{"formula": "SnGeSeTe", "sg": "Pmn2_1, orthorhombic", "xc": "rev-vdW-DF2", "formation enthalpy [eV per atom]": -0.23}
{"formula": "bcc Ta (110)", "case": "7.0 Å slab", "xc": "GGA-PBE", "vacuum work function [eV]": 4.97, "measured": "work function = 4.82 eV (bcc, single crystal, (110) face)"}
{"formula": "LiGaSSe", "sg": "P3m1, trigonal", "case": "neutral Ga self-interstitial (Ga_{i}), periodic cell with 36 atoms", "xc": "PBE+D3", "calculated occupied-unoccupied gap [eV]": 0.000}
{"formula": "Y2CSe (11-20)", "sg": "R-3m, rhombohedral", "case": "7.4 Å slab", "xc": "GGA-PBEsol", "CBM depth below vacuum [eV]": 2.63}
{"formula": "BiSeCl (010)", "sg": "Pnma, orthorhombic", "case": "6.2 Å slab", "xc": "PBEsol+D3(BJ)", "CBM depth below vacuum [eV]": 4.00}
{"formula": "HfSn3Se2S6", "sg": "C2/m", "xc": "r2SCAN+D3(BJ)", "mixing energy relative to Sn2SeS3 and Hf2SeS3 in the P-3m1 structure [meV/atom]": 50.60}
{"formula": "pyrite-type RuTe2", "xc": "GGA-PBE", "cell volume per atom [Å³/atom]": 22.5, "measured": "volume = 21.75 Å³/atom (diffraction)"}
{"formula": "Sc6NiTe2", "sg": "P31m, trigonal", "case": "Se substituting for Te (Se_{Te}), 1-in-6 replacement", "xc": "vdW-DF-cx", "remark": "doubtful: it includes the strain energy of another functional's geometry", "substitutional energy [eV]": -0.58}
{"formula": "MoAl2", "sg": "Cmmm", "case": "(010) surface, 18.2 Å film", "xc": "SevenNet-l3i5 (machine-learned potential)", "surface energy σ [J/m2]": 2.00}
{"formula": "ZrSn2S6", "sg": "C2/m, monoclinic", "case": "isolated sheet, 2-layer", "xc": "LDA", "E_vac − E_VBM [eV]": 6.71}
{"formula": "InGaAl2N4", "sg": "P-42m", "xc": "r²SCAN", "calculated max. energy gap near EF [eV]": 2.225, "calculated occupied-unoccupied gap [eV]": 2.225}
{"formula": "Y2AlInN4", "sg": "Pmm2, orthorhombic", "xc": "revPBE", "formation enthalpy [eV per atom]": -1.01}
{"formula": "wurtzite AlP", "sg": "P63mc", "case": "(10-10) surface, 13.5 Å film", "xc": "r²SCAN", "calculated electronic band gap [eV]": 2.09, "measured": "bulk AlP (F-43m): band gap = 2.5 eV (300 K)"}
{"formula": "ordered HgSe0.5Te0.5 (11-20)", "sg": "P3m1, trigonal", "case": "4.4 Å slab", "xc": "GGA-PBEsol", "E_vac − E_VBM [eV]": 5.21}
{"formula": "β-Si3N4", "case": "C substituting for N (C_{N}) (site 2 of 2), doped with 6.25% carbon", "xc": "GGA-PBEsol", "lattice constant a [Å]": 7.642, "c-axis length [Å]": 2.929, "average distance from the dopant site to its 3 nearest neighbors [Å]": 1.803, "relative change in mean atomic volume [%]": 1.309}
{"formula": "rhombohedral CsGeBr3 (11-20)", "case": "8.0 Å slab", "xc": "PBE0@PBE", "calculated minimum direct energy gap [eV]": 4.121}
{"formula": "ZnWO4 (001)", "sg": "P2/c, monoclinic", "case": "12.3 Å slab", "xc": "GGA-PBEsol", "calculated minimum direct energy gap [eV]": 2.788}
{"formula": "L12 MnZn3 (111)", "case": "8.8 Å slab", "xc": "GGA-PBE", "remark": "not the ground state", "magnetic moment per atom [μ_B/atom]": 0.88}
{"formula": "Sn2CSi (11-20)", "sg": "P3m1, trigonal", "case": "7.8 Å slab", "xc": "GGA-PBE", "average distance from each atom to its closest neighbor [Å]": 2.269, "film thickness t from the outermost nuclear positions [Å]": 7.251, "shortest interatomic distance [Å]": 2.102}
{"formula": "Ca2Ge2Se3Te3", "sg": "Cm", "xc": "GGA-PBEsol", "shortest interatomic distance [Å]": 2.469}
{"formula": "GeSi11", "sg": "P3m1", "case": "Co substituting for Si (site 3 of 11), 1 in 33", "xc": "r²SCAN", "remark": "doubtful: the moment doesn't fit the electron count, so bands are partly filled on this k-mesh", "total spin magnetic moment of the cell [μB]": 1.241, "highest spin magnetic moment among all atomic sites [μB]": 0.724}
{"formula": "ordered Ga0.5Al0.5Te", "sg": "P3m1, trigonal", "case": "isolated sheet, layer count 1", "xc": "HSE06@PBE", "remark": "doubtful", "E_vac − E_VBM [eV]": 5.87}
{"formula": "ordered Sb2Se1.5Te1.5", "sg": "Pm, monoclinic", "case": "isolated sheet, layer count 1", "xc": "r²SCAN", "remark": "doubtful", "E_vac − E_VBM [eV]": 5.59}
{"formula": "ordered NiGe0.5Si0.5 (100)", "sg": "Pmn2_1, orthorhombic", "case": "10.1 Å slab", "xc": "GGA-PBEsol", "vacuum work function [eV]": 4.80}
{"formula": "Ca2CrMoO8", "sg": "I-4m2", "xc": "TPSS", "remark": "doubtful", "effective mass of electrons [m_e]": 2.09}
{"formula": "CoCuSi4", "sg": "R-3m, rhombohedral", "xc": "PBE+rVV10L", "density of states within about 0.4 eV of the Fermi energy [states/eV per atom]": 0.298}
{"formula": "cubic K2SiF6", "sg": "Fm-3m", "case": "(110) surface, 8.6 Å film", "xc": "PBE0@PBE", "CBM depth below vacuum [eV]": 0.90}
{"formula": "TiSn3O8", "sg": "P3m1, trigonal", "xc": "MACE-MPA-0 (machine-learned potential)", "formation enthalpy [eV per atom]": -1.83}
{"formula": "La3YZr4O14", "sg": "R-3m, rhombohedral", "xc": "GGA-PBE", "remark": "doubtful", "hole conductivity effective mass (directional harmonic mean) [m_e]": 0.831}
{"formula": "Bi2MnAlO6", "sg": "R3, rhombohedral", "xc": "GGA-PBEsol", "magnetic moment per atom [μ_B/atom]": 0.40}
{"formula": "Cu3Ti-type Cu3Sn (100)", "case": "4.3 Å slab", "xc": "GGA-PBEsol", "surface energy σ [J/m2]": 1.09}
{"formula": "ZrNbZn2 (010)", "sg": "Amm2, orthorhombic", "case": "6.3 Å slab", "xc": "optB88-vdW", "vacuum work function [eV]": 3.24}